Calculated properties

[PET-OMat-S (machine-learned potential)] Mg₅O₆Zn (No. 10): atomic volume = 10 Å³ per atom
[MS2] Cd₂Hg₂S₃Se (No. 25): calculated minimum direct band gap = 0.346 eV
[MACE-MPA-0 (machine-learned potential)] SrVSb2 (I4/mmm), +1% biaxial strain in the (110) plane: atomic volume = 28 Å³ per atom
[rev-vdW-DF2] C₂FeN₂S₂ (No. 12): atomic volume = 16 Å³ per atom [measured: volume = 16.92 Å³/atom (10 K, diffraction)]
[GLLB-SC] orthorhombic BaO₃Ti, (010) in-plane biaxial strain of +1.5%: conduction-band effective mass = 0.94 m₀ [measured: unstrained BaO3Ti (phase not stated): electron mass = 10 m_e (smallest effective mass, slightly oxygen-deficient)]
[DFT-LDA] SrAgAs (P63/mmc), -2.4% uniaxial strain along [1-100] (remark: without LO-TO splitting): highest optical phonon frequency at Γ = 204 1/cm
[DFT (PBEsol)] FNa (No. 225), lattice fixed to that of AgF (remark: without LO-TO splitting): highest optical phonon frequency at Γ = 148 1/cm [measured: unstrained FNa (Fm-3m): highest zone-centre phonon = 250.5 cm⁻¹]
[DFT (PBE)] VTaO4 (Cmmm), -1% biaxial strain in the (100) plane: atomic volume = 11 Å³ per atom
[DFT-LDA] HfTaV4N6 (P3m1), -2.4% biaxial strain in the (10-10) plane: atomic volume = 9 Å³ per atom
[GW (G0W0@PBE)] AsLiN₄NaP (No. 82): calculated minimum direct band gap = 6.207 eV
[GW (G0W0@PBEsol)] anatase HfO2 (I41/amd), +0.5% biaxial strain in the (001) plane: calculated minimum direct band gap = 6.678 eV [measured: unstrained HfO2 (phase not stated): smallest direct gap = 5.9 eV]
[r2SCAN+D3(BJ)] InGa2P3 (I-4m2) (remark: without LO-TO splitting): highest optical phonon frequency at Γ = 370 1/cm